DFT results

compound & space group & case & theory & calculated energy gap [eV] & lab value \\
\hline
C$_{6}$H$_{5}$ClN$_{2}$O$_{2}$ & Pc & at 1.5 GPa & rVV10 & 1.18 & - \\
Au2AlGaSe4 & I222 & - & evGW@r2SCAN & 1.76 & - \\
Co-In-Sn compound CoInSn & F$\bar{4}$3m & - & LAK & 0.00 & - \\
Rb2CoF4 & I4/mmm & spins alternating (101) planes & HSE06 & 4.35 & - \\
rocksalt KBr & Fm$\bar{3}$m & -1.5% uniaxial strain along [111] & r2SCAN & 5.08 & unstrained KBr (rock-salt, Fm-3m): band gap = 7.5 eV (approximate) \\
Hf-Rh compound HfRh & Pmma & on the lattice of NbRh & PBEsol & 0.00 & unstrained HfRh (phase not stated): band gap = 0 eV (a metal, no gap) \\
NaSbS$_{2}$ & C2/m & +3% biaxial strain in the (001) plane & GLLB-SC & 1.10 & unstrained NaSbS2 (monoclinic, C2/c): band gap = 1.73 eV (powder, 300 K, UV-Vis diffuse reflectance) \\
β-InSe & P6$_{3}$/mmc & - & evGW@r2SCAN & 1.56 & band gap = 1.34 eV (as the energy of the lowest free exciton, at 17 K, by optical absorption, on a single crystal) \\
AlTeF & P$\bar{1}$ & - & optPBE-vdW & 1.92 & - \\
Bi$_{6}$O$_{8}$S & R$\bar{3}$ & at 7.5 GPa & OFR2 & 1.74 & - \\
AgBC4N4 & P-43m & +1.6% biaxial strain in the (001) plane, other dimensions held & r2SCAN & 4.57 & - \\
Sr$_{2}$TiPtO$_{6}$ (strontium titanium platinum oxide) & P4/mbm & - & optB88-vdW & 0.64 & - \\
CdZn$_{6}$Se$_{7}$ (cadmium zinc selenide) & R3m & +1.5% biaxial strain in the (0001) plane & r2SCAN+D3(BJ) & 1.49 & - \\
Ba$_{2}$Sr$_{2}$SnS$_{5}$ (barium strontium tin sulfide) & P1 & - & PBEsol & 1.62 & - \\
Ca-Ti-Ir-Al compound CaTiIrAl & P4/nmm & - & HSE06 & 0.00 & - \\
Cd5Be3S7Te & Cm & -2% uniaxial strain along [010] & r2SCAN & 1.71 & - \\
UPSe & P4/nmm & +1.6% uniaxial strain along [001] & PBEsol+SOC & 0.00 & - \\
Mg-Y-Lu-Co compound Mg$_{3}$Y$_{2}$Lu$_{2}$Co$_{2}$ & P2/m & - & HISS & 0.00 & - \\
ZrMnIrGe (zirconium manganese iridium germanide) & F$\bar{4}$3m & - & HISS & 1.82 & - \\
BeZn$_{3}$S$_{4}$ (beryllium zinc sulfide) & P$\bar{4}$3m & - & HSE06 & 3.96 & - \\
Re$_{2}$S$_{2}$SeTe & Pm & - & HSE06 & 0.00 & - \\
Sc$_{5}$InN$_{6}$ (scandium indium nitride) & P2/m & - & HSEsol & 1.50 & - \\
MgNi$_{2}$B$_{2}$ (magnesium nickel boride) & I4/mmm & - & HSE06 & 0.00 & - \\
AsOF & Cc & at 2 GPa & LDA & 3.94 & - \\